{"compound": "Sr3TiNb2O10", "space_group": "#63", "method": "DFT-HSE06", "calculated VBM–CBM gap [eV]": 3.0}
{"compound": "NbTcSb", "space_group": "F-43m", "method": "DFT-r2SCAN", "calculated VBM–CBM gap [eV]": 0.0}
{"compound": "chalcopyrite CuBSe2", "method": "DFT-HSE06", "calculated VBM–CBM gap [eV]": 2.4}
{"compound": "HfTiO4 (hafnium titanate)", "space_group": "#14", "method": "DFT-r2SCAN", "calculated VBM–CBM gap [eV]": 3.4, "expt.": "HfTiO4 (orthorhombic, Pbcn): optical gap = 3.42 eV (nanostructure, nanocrystalline sputtered film, allowed indirect transition, optical transmission)"}
{"compound": "PN2H", "space_group": "Cc", "method": "DD-RSH-CAM", "calculated VBM–CBM gap [eV]": 7.6}
{"compound": "Ag3AsO4", "space_group": "P-43n", "method": "DFT-HSE06", "calculated VBM–CBM gap [eV]": 1.2, "expt.": "band gap = 1.6 eV (powder)"}
{"compound": "PdSeIBr", "space_group": "P-1", "method": "r²SCAN+rVV10", "calculated VBM–CBM gap [eV]": 0.7}
{"compound": "MgBe2As2", "space_group": "#164", "method": "HSE06 with spin-orbit coupling", "calculated VBM–CBM gap [eV]": 0.8}
{"compound": "Zn(H2PO2)2 (zinc phosphinate)", "space_group": "#51", "method": "DFT-r2SCAN", "calculated VBM–CBM gap [eV]": 4.8}
{"compound": "Ge2TeSe", "space_group": "#166", "method": "HSE06+D3", "calculated VBM–CBM gap [eV]": 0.3}
{"compound": "chlorargyrite (silver monochloride)", "method": "DFT-r2SCAN", "calculated VBM–CBM gap [eV]": 1.5, "expt.": "band gap = 3.25 eV (indirect)"}
{"compound": "BiF3 (bismuth(III) fluoride)", "space_group": "#194", "method": "G0W0 with spin-orbit coupling", "calculated VBM–CBM gap [eV]": 6.7}
{"compound": "CaMgCu2As2", "space_group": "#164", "method": "DFT-r2SCAN", "calculated VBM–CBM gap [eV]": 0.0}
{"compound": "LiWO3(OH)·H2O", "space_group": "#4", "method": "DFT-HSE06", "calculated VBM–CBM gap [eV]": 4.1}
{"compound": "Ra2SrF6", "space_group": "#164", "method": "DFT-HSE06", "calculated VBM–CBM gap [eV]": 7.9}
{"compound": "Cs3Au3Se4", "space_group": "#12", "method": "r²SCAN+rVV10", "calculated VBM–CBM gap [eV]": 1.0}